[HSE] AsPTe2S4 in P1, triclinic, 2/2 SL: theoretical energy band gap = 1.63 eV
[GGA-PBEsol] TaNbZn4Tl2 in P4/mmm, tetragonal, 2/2 SL: formation energy = 0.14 eV atom⁻¹
[GGA-PBEsol] Pt4CoNi in P4/nmm, 2 + 2 superlattice: magnetic moment = 0.67 Bohr magnetons per atom
[GGA-PBEsol] ZrSnS4 in I-4, tetragonal: mean clamped-ion dielectric constant = 6.125, directionally averaged long-wavelength refractive index = 2.475
[DFT-LDA] CdPbAs2 in I-42d: theoretical energy band gap = 0.00 eV
[r²SCAN] RhSnPb in Cmce, orthorhombic, 1/1 SL: mean bond length at the Pb site for 4-fold coordination = 2.896 angstrom
[DFT-LDA] Y2FeAg in P4/mmm, tetragonal: magnetic moment = 0.00 Bohr magnetons per atom
[r²SCAN] Y2SiGe in Amm2, 3 + 3 superlattice: theoretical density = 5.210 g/cm³, mean distance to the closest neighbouring atom = 2.753 angstrom, unit cell dimension a = 11.68 angstrom, b = 4.284 angstrom, lattice constant c = 10.65 angstrom, mean bond length at the Si site for 2-fold coordination = 2.516 angstrom
[GGA-PBEsol] HfNbSi in Ima2, orthorhombic: atomic volume = 17.0 Å^3/atom
[ωB97X] ZrTiSi2O8 in I-4m2, 1 + 1 superlattice: theoretical energy band gap = 9.44 eV
[PET-OMat-S (machine-learned potential)] Mn2CoIrPt4 in P4/mmm, tetragonal, 1/1 SL: atomic volume = 14.2 Å^3/atom
[OFR2] Mg2Si in Fm-3m: formation energy = -0.17 eV atom⁻¹; vs experiment: formation enthalpy = -67 kJ/mol, or -0.23 eV/atom